ordered LiFeP$_{0.5}$As$_{0.5}$ (P4mm, tetragonal), O-for-P substitution, sublattice concentration 1/4 by PBE => average DOS within approximately ±0.4 eV of the Fermi level 0.501 states/eV per atom, degree of spin polarisation around E$_{F}$ -17.38 %, cell spin magnetic moment 2.8 μB, max. atomic spin moment m$_{s}$ 1.003 μB
L10 AgAu (P4/mmm, tetragonal) by PET-MAD-S 1.6 (machine-learned potential) => average volume per atom 17.6 Å³/atom
L11 PtCo (11-20), t$_{film}$ = 6.8 Å by PBE => work function 4.78 eV
ordered ZnSi$_{0.75}$Ge$_{0.25}$N$_{2}$ (P1, triclinic) by PBE+D3(BJ) (remark: doubtful) => harmonic mean of the directional hole effective masses 1.372 m_e
Ag$_{3}$In (P-3m1, trigonal), neutral Ag-site vacancy (next to 12 Ag), supercell of 36 atoms by PBEsol (remark: doubtful) => average DOS within approximately ±0.4 eV of the Fermi level 0.285 states/eV per atom
fcc Ca (110) (Fm-3m, cubic), t$_{film}$ = 5.8 Å by PET-OMAD-S (machine-learned potential) => surface energy per unit area 0.49 J/m2
SnPbSi$_{2}$Ge$_{4}$ (I-4, tetragonal) by PET-OMAD-S (machine-learned potential) => formation enthalpy 0.10 eV/atom
ordered Li$_{2}$Zn$_{0.5}$Cd$_{0.5}$Cl$_{4}$ (F-43m, cubic) by SevenNet-l3i5 (machine-learned potential) => average volume per atom 21.5 Å³/atom
Be2SeS (P-4m2) by PBEsol => maximum zone-centre vibrational frequency of the computational cell 643.0 1/cm, mixing enthalpy with respect to F-43m BeSe and F-43m BeS 14.93 meV/atom
B3 TiC (110), t$_{film}$ = 5.0 Å by PBEsol => average nearest-neighbor distance 1.971 Å, separation of the film's two opposite outermost atomic planes 3.182 Å, closest atom–atom distance 1.964 Å
rutile SnO2 (P42/mnm), (100) surface, 7.2 Å film by HSE06@PBE => calculated E$_{g}$^dir 3.299 eV; vs observed: bulk SnO2 (P42/mnm): band gap 3.6 eV (300 K, optical)
CuAu-type NaBi by MACE-MPA-0 (machine-learned potential) => average volume per atom 29.4 Å³/atom
Nb$_{2}$C, slab cut parallel to the (10-10) plane, thickness ≈ 8 Å by LDA => work function 3.17 eV
zinc-blende MgTe by HSE06 => calculated electronic band gap 3.11 eV; vs observed: band gap 3.4 eV (zincblende, direct, low temperature)
thortveitite-type Cd$_{2}$As$_{2}$O$_{7}$ by PBEsol => closest atom–atom distance 1.696 Å
rock-salt HfN (Fm-3m, cubic) by r2SCAN+rVV10 => average DOS within approximately ±0.4 eV of the Fermi level 0.272 states/eV per atom